Computed values

| compound | symmetry | case | method | calculated band gap [eV] | experiment |
|---|---|---|---|---|---|
| hexagonal-diamond Ge | P63/mmc | - | HSEsol | 0.35 | - |
| ZrOsSi | P$\bar{6}$2m | keeping the ZrOsGe lattice | DFT (PBEsol) | 0.00 | unstrained ZrOsSi (Pnma): band gap 0 eV (a metal, no gap) |
| Ba3SrNb2O9 | P-3m1 | -3% biaxial strain in the (10-10) plane | SCAN0 | 5.52 | - |
| LaScNi$_4$In$_2$ | P$\bar{6}$m2 | keeping the LaYNi$_4$In$_2$ lattice | hybrid DFT (HSE06) | 0.00 | - |
| Mg$_2$Hg$_5$S$_7$ | R3m | - | SCAN0 | 1.75 | - |
| MgTlI$_3$ | P2$_1$/m | - | r2SCAN+rVV10+SOC | 2.58 | - |
| zirconium disilicide | I4/mmm | - | HSE12s | 0.00 | ZrSi2 (phase not stated): band gap 0 eV (metallic, no gap) |
| CsClF$_6$ | R$\bar{3}$ | - | MS1 | 3.53 | - |
| BeHg$_3$Te$_4$ | P$\bar{4}$m2 | - | N12-SX | 0.52 | - |
| MgZn$_4$Te$_2$Se$_3$ | P1 | - | hybrid DFT (HSE06) | 2.39 | - |
| In$_3$PO$_7$ | R3m | - | hybrid DFT (HSE06) | 3.84 | - |
| Zn2Hg2SeTe3 | P3m1 | -2.4% biaxial strain in the (10-10) plane, other dimensions held | hybrid DFT (HSE06) | 0.41 | - |